Calculated properties

According to MACE-MPA-0+D3(BJ) (machine-learned potential), ordered Hg0.25Zn0.75Te (R3m) has a volume of 30.2 Å³/atom.

At the r2SCAN-L level, anatase HfO2 shows a volume of 13.9 Å³/atom. In the lab, HfO2 (P21/c) shows a volume of 11.53 Å³/atom (diffraction).

According to PBE0, Zn2MgO3 (P-3m1) (remark: doubtful: it includes the strain energy of another functional's geometry) has an energy relative to the Imm2 structure of 42.43 meV/atom.

At the AM05 level, CrVNb4C2N4 (Cm) (+1.5% (100) biaxial strain) shows a computed band gap of 0.00 eV.

At the HSE06 level, RhNbGe (F-43m) (+1.5% [110] uniaxial strain, lateral dimensions fixed) shows a computed smallest direct gap of 1.675 eV.

According to MACE-MPA-0 (machine-learned potential), TbLa2K3S6 (C2/m) has a shear modulus (Hill average) of 22.48 GPa, a Young's modulus (Hill average) of 55.88 GPa, a highest zone-centre vibration of the computed cell of 243.6 cm⁻¹, an energy of mixing from KTbS2 and KLaS2 in the R-3m structure of 5.862 meV/atom, a Poisson's ratio (Hill average) of 0.243 and a longitudinal speed of sound in a polycrystal of 4.277 km/s.

At the PBEsol on HSE06 bands with spin–orbit coupling level, In2ScYN4 (Pmm2) (-3% [001] uniaxial strain) shows an electron mobility at 300 K (mean over directions) of 453.5 cm²/(V s), an electron mobility at 300 K (along the stress) of 588.3 cm²/(V s), an electron mobility at 300 K (across the stress, on average) of 386.1 cm²/(V s), a hole mobility at 300 K (mean over directions) of 79.91 cm²/(V s), a hole mobility at 300 K (along the stress) of 130.0 cm²/(V s) and a hole mobility at 300 K (across the stress, on average) of 54.87 cm²/(V s).

According to PBEsol, PtMg2SrGe (I4mm) (remark: without LO-TO splitting) has a highest zone-center phonon of 280 cm-1.

At the optB86b-vdW level, In3Sc2Y (P4/mmm) shows a density of states within about 0.2 eV of the Fermi level of 0.618 states/eV per atom.

According to LDA, L12 NbRu3 (Pm-3m) (-1% uniaxial strain along [001]) has a computed band gap of 0.00 eV. When unstrained NbRu3 (phase not stated) is measured, the band gap is 0 eV (a metal, no gap).

According to r2SCAN, Al2Hf3B4 (R32) (-1.6% [1-100] uniaxial strain) has a lattice constant a of 5.928 Å, a lattice constant c of 10.81 Å, a density of 9.482 g/cm³, a mean distance to the nearest neighbour of 2.094 Å, a shortest distance from B to its first shell of neighbours of 1.771 Å and a longest distance from B to its first shell of neighbours of 1.781 Å.

According to r2SCAN, wulfenite (PbMoO4) (I41/a) has a lattice constant a of 5.455 Å, a lattice constant c of 12.07 Å, a density of 6.792 g/cm³ and a mean distance to the nearest neighbour of 1.916 Å. Experiment gives it a = 5.435, c = 12.11 Å (wulfenite) and a density of 6.95 g/cm³ (tetragonal 4/m, single crystal).

At the HSE06 level, SiO2 (I-42d) (+3% [110] uniaxial strain, lateral dimensions fixed) shows a computed band gap of 7.43 eV. In experiments on unstrained SiO2 (quartz, P3121), the band gap is 9.0 eV (approximate).

According to AK13, ordered InTe0.5S0.5 (Pmn2_1) (+2.4% [001] uniaxial strain) (remark: doubtful) has a computed band gap of 0.86 eV.

At the PBEsol level, Pt3Mo5 (Cmmm) shows a resistivity at 300 K of 24.9 μΩ cm.

At the SOGGA level, SnCu (P6/mmm) shows a lowest optical phonon at the zone centre (negative if imaginary) of 28.38 cm⁻¹.

At the r2SCAN level, Al5C3N (P6_3mc) (+2% (0001) biaxial strain) shows a lattice constant a of 3.355 Å, a lattice constant c of 21.55 Å, a density of 2.924 g/cm³, a mean distance to the nearest neighbour of 1.936 Å, a shortest distance from Al to its first shell of neighbours of 1.840 Å and a longest distance from Al to its first shell of neighbours of 2.112 Å. Experiment gives unstrained Al5C3N (P63mc) a density of 3.039 g/cm³ (X-ray density, X-ray diffraction). Experiment gives unstrained Al5C3N (hexagonal, P63mc) a = 3.287, c = 21.634 Å.

At the PBEsol level, Zn2HgMgS4 (P3m1) (remark: doubtful) shows a static dielectric constant of 10.4.

According to PBEsol+DMFT, Fe2Pt5Ni (I4/mmm) has a largest lasting moment of a d shell in the paramagnet of 2.865 μB and a largest instantaneous moment of a d shell of 3.015 μB.

At the r2SCAN level, Sn2CdPbSe4 (Pmmm) (+1.12% shear deformation between [100] and [010]) (remark: without LO-TO splitting) shows a highest zone-center phonon of 149 cm-1.

At the HSE06 level, Z-phase CrTaN (+1.5% (001) biaxial strain, out-of-plane dimension fixed) shows a computed band gap of 0.00 eV.

At the optB88-vdW level, CrC (Fm-3m) (-0.8% (110) biaxial strain) shows a volume of 8.6 Å³/atom.

According to HISS, AgSbF6 (R-3) has a lowest optical phonon at the zone centre (negative if imaginary) of 29.52 cm⁻¹.

At the PBEsol level, Fe2Ca3O5 (Immm) (remark: doubtful; without LO-TO splitting) shows a highest zone-center phonon of 680 cm-1.